DFT results

2H delafossite copper aluminum oxide by WC -> average volume per atom 10.0 Å³/atom [measured: volume 9.99 Å³/atom (diffraction)]
BaNi2AsP in I4mm by PBEsol -> density 6.421 g/cm^3, mean nearest-neighbour (NN) spacing 2.472 Å, unit-cell edge length a 3.961 Å, c 11.89 Å, mean P-site bond distance (CN = 4) 2.224 Å
hexagonal La₂MoN₂O₂ in P6̄m2, #187, P = 6 GPa by WC -> average DOS within approximately ±0.2 eV of the Fermi level 0.305 states/eV per atom, maximum local spin moment 0.723 μB
cubic PbPd₂V in Fm3̄m, #225, lattice fixed to that of VNi₂Pb by PBE -> magnetic moment 0.52 Bohr magnetons per atom
Al3NP2 in P3m1 by PBE -> K_0 97 GPa
Mn3S2Se in I-4m2, -2.4% biaxial strain in the (001) plane by PET-OMat-S (machine-learned potential) (remark: not the ground state) -> average volume per atom 23.2 Å³/atom
titanium dioxide(B), uniaxial strain ∥ [010]: -1% by r2SCAN -> unit-cell edge length a 12.27 Å, unit-cell edge length b 3.706 Å, c 6.577 Å, density 3.713 g/cm^3, mean nearest-neighbour (NN) spacing 1.852 Å, minimum first-shell distance around Ti 1.770 Å [measured: TiO2 (C2/m): a = 12.197, b = 3.754, c = 6.535 Å (on the paper's own axes); unstrained TiO2 (TiO2(B), monoclinic, C2/m): density 3.73 g/cm³]
WSe3 in P-421m, +1.6% biaxial strain in the (001) plane by PBE+D3(BJ) -> unit-cell edge length a 11.99 Å, c 3.831 Å, density 5.076 g/cm^3, mean nearest-neighbour (NN) spacing 2.310 Å, minimum first-shell distance around W 2.267 Å, longest W bond length in the first coordination shell 2.437 Å